{"compound": "intermetallic Pt2CuAl", "space_group": "P4/mmm", "system": "Ge_Pt, site fraction 1/16", "method": "HSE06", "substitutional energy [eV]": 2.1}
{"compound": "SrMg6Al2", "space_group": "P4/mmm", "system": "neutral B interstitial, 72-atom cell, from the pure elements", "method": "HSE06", "remark": "doubtful: it includes the strain energy of another functional's geometry", "defect formation energy [eV]": 1.1}
{"compound": "ScSnGe2", "space_group": "Cmcm", "method": "PET-MAD-S 1.6 (machine-learned potential)", "maximum zone-centre vibrational frequency of the computational cell [cm^-1]": 240.7}
{"compound": "SnZrS3", "space_group": "Pnma", "method": "CAM-B3LYP", "theoretical VBM–CBM gap [eV]": 4.5, "experiment": "band gap 1.16 eV (powder, optical measurement)"}
{"compound": "intermetallic RuCu4Al5", "space_group": "Cm", "system": "Cu_Al^{0} (next to 3 Al, 7 Cu and 1 Ru), simulation box of 30 atoms", "method": "PBEsol", "electronic density of states near the Fermi level (within about 0.4 eV) [states/eV per atom]": 0.356}
{"compound": "intermetallic LaYRuPd", "space_group": "F-43m", "method": "HSE06", "theoretical VBM–CBM gap [eV]": 0.0}
{"compound": "barium lanthanum aluminum germanide (BaLaAl2Ge2)", "space_group": "P-3m1", "method": "PBEsol", "ΔEf [eV per atom]": -0.6}
{"compound": "Ir2Sb2SeS", "space_group": "P21", "method": "PET-OMAD-S (machine-learned potential)", "bulk modulus B0 [GPa]": 142}